With PET-OMAD-S (machine-learned potential), we obtain for AsGaIn$_{2}$N$_{2}$ (No. 156) (+2% [0001] uniaxial strain) a volume of 17.7 Å^3/atom.
Calculations on SnHgSe2 (R-3m) with DFT (PBE) yield a volume of 25.8 Å^3/atom.
With GFN1-xTB (tight binding), we obtain for Si2GeSn (P-4m2) (+2.4% biaxial strain in the (001) plane) a volume of 25.4 Å^3/atom.
Calculations on CsRbGe2Cl6 (Pm) with DFT (PBEsol) yield a volume of 31.7 Å^3/atom.
In experiments on Fe (Im-3m), the volume is 11.78 Å³/atom (diffraction). Calculations on Fe (Fm-3m) with DFT-LDA (remark: doubtful) yield a volume of 9.7 Å^3/atom.
In the lab, Li3As (P63/mmc) shows a volume of 16.27 Å³/atom (diffraction). Calculations on lithium arsenide (Li$_{3}$As) (No. 225) with PET-OMat-S (machine-learned potential) yield a volume of 14.3 Å^3/atom.
With PET-OMAD-S (machine-learned potential), we obtain for WMo (R-3m) (at 6 GPa) a volume of 15.6 Å^3/atom.
With PET-MAD-S 1.6+D3(BJ) (machine-learned potential), we obtain for Se$_{4}$SnTi (No. 156) (+0.75% [0001] uniaxial strain) a volume of 24.4 Å^3/atom.
With DFT (PBE), we obtain for N$_{8}$PbSi$_{5}$ (No. 166) (biaxially strained by +0.75% in the (0001) plane) a volume of 9.8 Å^3/atom.
Calculations on HfS$_{8}$Zr$_{3}$ (No. 121) (pressurized to 0.5 GPa) with r2SCAN meta-GGA yield a volume of 20.8 Å^3/atom.
When Cs2CdSe2O6 (R-3m) is measured, the volume is 18.52 Å³/atom (298 K, diffraction). With DFT (PBEsol), we obtain for Cs2CdSe2O6 (R-3m) a volume of 18.4 Å^3/atom.
With DFT (PBEsol), we obtain for PbGe2C (R3m) a volume of 20.6 Å^3/atom.
Calculations on HLiNb$_{2}$O$_{6}$ (No. 146) (pressurized to 6 GPa) with WC yield a volume of 9.3 Å^3/atom.
Calculations on Ti2CoNiGe2 (Pmn21) with PET-OMat-S (machine-learned potential) yield a volume of 13.9 Å^3/atom.
As measured, SiO2 (P3221) has a volume of 12.58 Å³/atom (298 K, diffraction). With r2SCAN meta-GGA, we obtain for silica (SiO$_{2}$) (No. 70) a volume of 13.7 Å^3/atom.
Experimentally, Ti (P63/mmc) has a volume of 17.66 Å³/atom (diffraction). Calculations on fcc titanium with AM05 yield a volume of 16.7 Å^3/atom.
With PBE+U, we obtain for CaNi$_{4}$O$_{6}$ (No. 63) a volume of 10.2 Å^3/atom.
With Tersoff (force field), we obtain for Ge$_{3}$Si (No. 187) (+1.5% [0001] uniaxial strain) a volume of 22.2 Å^3/atom.
With PET-OMat-S (machine-learned potential), we obtain for In$_{5}$P$_{4}$Sb (No. 160) a volume of 28.3 Å^3/atom.
As measured, Sn (I41/amd) has a volume of 27.06 Å³/atom (298 K, diffraction). Calculations on Sn (Pm-3m) with DFT (PBE) yield a volume of 29.3 Å^3/atom.
With PET-OMat-S (machine-learned potential), we obtain for Ba$_{2}$O$_{6}$SnZr (No. 87) a volume of 14.9 Å^3/atom.
With DFT (PBE), we obtain for CoCuAl2 (Cmme) a volume of 12.5 Å^3/atom.
With PET-OMAD-S (machine-learned potential), we obtain for C$_{4}$GeSi$_{5}$ (No. 8) (biaxially strained by +0.8% in the (001) plane) a volume of 12.1 Å^3/atom.
Measurements on GaAs (F-43m) find a volume of 22.59 Å³/atom (diffraction). With GFN1-xTB (tight binding), we obtain for gallium arsenide (GaAs) a volume of 24.1 Å^3/atom.